Q: What does LDA give for hexagonal CaNi3Al2 (space group P6/mmm)?
A: The volume is 14.2 Å³/atom.

Q: What does MACE-MPA-0 (machine-learned potential) give for orthorhombic W2Ti (space group Cmcm)?
A: The volume is 16.1 Å³/atom.

Q: What does MS-PBEl give for tetragonal Ti2PdPtZn2In2 (space group P-4m2)?
A: The volume is 16.4 Å³/atom.

Q: What does mBEEF give for tetragonal Zr2Si (space group I4/mcm) ((001) biaxial strain, ε = +0.8%)?
A: The volume is 19.4 Å³/atom.
Experimentally, unstrained Zr2Si (I4/mcm) has a volume of 19.39 Å³/atom (diffraction).

Task: estimate the r2SCAN result for tetragonal SrPbP (space group P4/nmm) (at 1.5 GPa).
Answer: volume 29.2 Å³/atom

Q: What does Stillinger-Weber (force field) give for orthorhombic Zn2HgSe3 (space group I2_12_12_1)?
A: The volume is 23.1 Å³/atom.

Q: What does WC give for cubic YZrLi2 (space group Fm-3m)?
A: The volume is 21.4 Å³/atom.

Task: estimate the HSE06 result for orthorhombic FeAlF5 (space group Immm).
Answer: volume 11.9 Å³/atom
As measured, it has a volume of 11.71 Å³/atom (diffraction).

Q: What does N12-SX give for tetragonal HgPbS2 (space group P-4m2)?
A: The volume is 30.5 Å³/atom.

Q: What does MACE-MPA-0 (machine-learned potential) give for rhombohedral Sc2ZnSnO6 (space group R3) (uniaxially strained by +1% along [0001])?
A: The volume is 12.1 Å³/atom.

Q: What does PET-OMAD-S (machine-learned potential) give for tetragonal ZrNb2Al (space group P4/mmm)?
A: The volume is 18.3 Å³/atom.

Task: estimate the vdW-DF2 result for orthorhombic HfPtZn (space group Cmcm).
Answer: volume 18.5 Å³/atom

Q: What does HSE06 give for CsKSe (space group P42/mmc)?
A: The volume is 45.0 Å³/atom.

Task: estimate the HSE06 result for orthorhombic RbCa2TaO5 (space group Immm).
Answer: volume 14.6 Å³/atom

Q: What does PBEsol give for orthorhombic AlBN2 (space group Pmn2_1) ((100) biaxial strain, ε = +3%)?
A: The volume is 8.4 Å³/atom.

Task: estimate the SevenNet-l3i5 (machine-learned potential) result for tetragonal Sr2CoO2Cl2 (space group I4/mmm).
Answer: volume 18.4 Å³/atom

Task: estimate the r2SCAN result for Nb3VRu2 (space group Pm).
Answer: volume 15.8 Å³/atom

Task: estimate the r2SCAN result for monoclinic LuDyO4 (space group Cm).
Answer: volume 12.6 Å³/atom

Q: What does LDA+U give for tetragonal EuAg2GaGe (space group I4mm)?
A: The volume is 19.8 Å³/atom.

Q: What does PET-OMAD-S (machine-learned potential) give for cubic LiZrPdGa (space group F-43m)?
A: The volume is 15.4 Å³/atom.

Q: What does PBEsol give for monoclinic ZrSe2 (space group P2_1/m)?
A: The volume is 22.5 Å³/atom.

Task: estimate the vdW-DF3-opt1 result for trigonal Sn4TiS4Se6 (space group P3m1) ((0001) biaxial strain, ε = +2.25%).
Answer: volume 24.2 Å³/atom

Task: estimate the MACE-MPA-0 (machine-learned potential) result for HfNi5 (space group Cmmm).
Answer: volume 12.3 Å³/atom

Task: estimate the r2SCAN result for cubic NiPtGe (space group F-43m).
Answer: volume 15.0 Å³/atom

Q: What does HSE06 give for tetragonal Zn4GeSe5 (space group I4)?
A: The volume is 20.8 Å³/atom.

Task: estimate the SCAN result for Ta4SbC2As (space group P-6m2).
Answer: volume 14.7 Å³/atom

Task: estimate the HSE06 result for Na2MoO2Se2 (space group C2/c) (remark: doubtful: it relaxed to a cell whose proportions differ from the given one's by over 8%).
Answer: volume 23.8 Å³/atom

Q: What does PBEsol give for tetragonal Al5P2AsSb2 (space group I-4m2)?
A: The volume is 24.1 Å³/atom.

Q: What does r2SCAN give for tetragonal BaCaLa2Rh (space group P4/mmm)?
A: The volume is 38.6 Å³/atom.

Q: What does r2SCAN give for cubic ZrFe2Ga (space group Fm-3m)?
A: The volume is 14.9 Å³/atom.

Task: estimate the LDA result for Mo2N (space group Pmmn).
Answer: volume 11.6 Å³/atom
When Mo2N (I41/amd) is measured, the volume is 11.76 Å³/atom (diffraction).

Q: What does PET-OMat-S (machine-learned potential) give for HfPdNi2Ge2 (space group P4mm)?
A: The volume is 14.9 Å³/atom.